DFT results

AM05 run on NiAl (space group No. 166) finished: calculated band gap = 0.00 eV [measured: NiAl (CsCl structure, Pm-3m): band gap = 0 eV (metallic, no gap)]
GGA-PBE run on CdHgSTe (space group P2), Bi substituting for Te (next to 2 Cd and 2 Hg), 1 in 6 finished: lattice constant a = 7.890 Å, b = 4.281 Å, length of lattice vector c = 10.06 Å, average nearest-neighbor distance at the 4-coordinate dopant site = 2.967 Å, relative variation of the volume per atom = 0.173 %
PET-MAD-S 1.6 (machine-learned potential) run on SnGe₃ (space group No. 156), neutral Sn_{Ge} (site 5 of 6), in the germanium-rich limit, using a cell of 32 atoms finished: defect formation energy = -0.30 eV
PET-MAD-S 1.6 (machine-learned potential) run on Pb₆SeS₂Te₃ (space group No. 8) finished: cell volume per atom = 31.5 Å^3/atom
PET-OMat-S+D3(BJ) (machine-learned potential) run on LuN (space group Fm-3m), (001) surface, 11.9 Å film finished: surface formation energy = 1.68 J/m²
LDA run on Co₃Ni₃Sn₄Te₂S₂ (space group No. 8) (remark: doubtful: it includes the strain energy of another functional's geometry) finished: heat of formation = -0.30 eV atom⁻¹
HSE06@PBE run on SbI₃Cl₈ (space group No. 2) finished: calculated maximum bandgap in the neighbourhood of the Fermi energy = 1.828 eV, calculated highest occupied to lowest unoccupied eigenvalue gap = 1.828 eV
PET-MAD-S 1.6+D3(BJ) (machine-learned potential) run on Cs₄RbCa₂As₃ (space group No. 139) finished: C44 = 10.14 GPa, frequency of the highest optical mode at Γ in the computed cell = 192.4 cm⁻¹, ΔH_mix relative to Rb₅Ca₂As₃ (I4/mmm) and Cs₅Ca₂As₃ (I4/mmm) = 7.292 meV per atom, polycrystalline Poisson's ratio ν (Hill average) = 0.247, v_L (polycrystal) = 3.096 km/s, aggregate shear-wave velocity V_S = 1.794 km/s
SCAN run on AlInSc₂O₆ (space group No. 146) finished: hole conductivity effective mass (directional harmonic mean) = 1.775 m_0
GGA-PBE run on CaInAl₂As (space group No. 156) finished: lattice constant a = 4.384 Å, length of lattice vector c = 7.384 Å
GGA-PBEsol run on Al4SbAs3 (space group P-43m) finished: crystal density = 3.860 g/cm^3, average distance from each atom to its closest neighbor = 2.499 Å, lattice constant a = 5.804 Å, average distance d_avg from Sb to the 4 nearest atoms = 2.606 Å, average distance d_avg from As to the 4 nearest atoms = 2.484 Å
PET-OMAD-S (machine-learned potential) run on Al₅AsP₄ (space group No. 8) finished: cell volume per atom = 20.9 Å^3/atom
GGA-PBEsol run on SiC (space group No. 119), biaxially strained by +1% in the (001) plane finished: lattice constant a = 3.113 Å, length of lattice vector c = 4.328 Å
GGA-PBEsol run on (001) CoPt surface (space group No. 51), slab thickness = 13.7 Å finished: work function = 5.38 eV
PBE+D3(BJ) run on BiAsF₁₀ (space group No. 83) finished: cell volume per atom = 15.0 Å^3/atom
GGA-PBE run on (001) rock-salt InN surface, slab thickness = 18.6 Å finished: work function = 4.15 eV
HSE06@PBE run on (010) MgPbS₂ surface (space group No. 59), slab thickness = 8.5 Å finished: E_vac − E_CBM = 2.97 eV
GGA-PBE run on SiGe (space group No. 6) finished: calculated maximum bandgap in the neighbourhood of the Fermi energy = 0.307 eV, calculated highest occupied to lowest unoccupied eigenvalue gap = 0.307 eV [measured: Si0.5Ge0.5 (alloy, amorphous): optical gap = 1.45 eV (film, hydrogenated a-Si,Ge:H, about 50 at.% Ge, glow discharge, Tauc plot)]
r²SCAN run on (100) NiCu₅ surface (space group No. 12), slab thickness = 12.2 Å finished: surface formation energy = 1.61 J/m²
revTPSS run on B6As (space group R-3m), neutral As vacancy, 56-atom cell finished: net μ_spin per cell = 0.999 μ_B, maximum atom-resolved spin moment = 0.228 μ_B
PBE0@PBE run on gamma-InSe, 2D form, 2L finished: valence band maximum below the vacuum level = 6.32 eV
rVV10 run on molysite (FeCl₃) (remark: not the ground state) finished: cell volume per atom = 23.2 Å^3/atom [measured: volume = 23.04 Å³/atom (diffraction)]
optB88-vdW run on NiTeSe (space group No. 156) finished: density of states within about 0.4 eV of the Fermi energy = 0.475 states/eV per atom
r²SCAN run on Sn2SSe, sheet (remark: doubtful) finished: E_vac − E_CBM = 3.26 eV
MS2 run on GeSiCSn (space group No. 186), neutral Sn_{Si}, 32 atoms per supercell finished: density of states within about 0.4 eV of the Fermi energy = 0.073 states/eV per atom
SCAN run on naquite (FeSi), (001) surface plane, slab thickness = 8.8 Å finished: magnetization M = 0.75 μB per atom
HSE06@PBE run on Al2PAs (space group Pmn21), (110) surface, 6.8 Å film finished: calculated E_g^dir = 2.627 eV
SevenNet-l3i5 (machine-learned potential) run on TlBi (space group No. 216) finished: heat of formation = 0.18 eV atom⁻¹
GGA-PBE run on (101̄0) Sc₂GaN₃ surface (space group No. 164), slab thickness = 8.1 Å (remark: doubtful: it includes the strain energy of another functional's geometry) finished: surface formation energy = 2.78 J/m²
GGA-PBE run on TiNbAl₆ (space group No. 12), neutral Ti_{Al} (next to 8 Al, 3 Nb and 1 Ti), 24 atoms per supercell finished: density of states within about 0.4 eV of the Fermi energy = 0.371 states/eV per atom
SevenNet-l3i5 (machine-learned potential) run on InAlN2 (space group I-42d), Zr substituting for In, 1 in 8 finished: substitution energy E_sub = -2.54 eV
PBE+D3(BJ) run on Sb2InP3 (space group P-6m2) finished: calculated band gap = 0.00 eV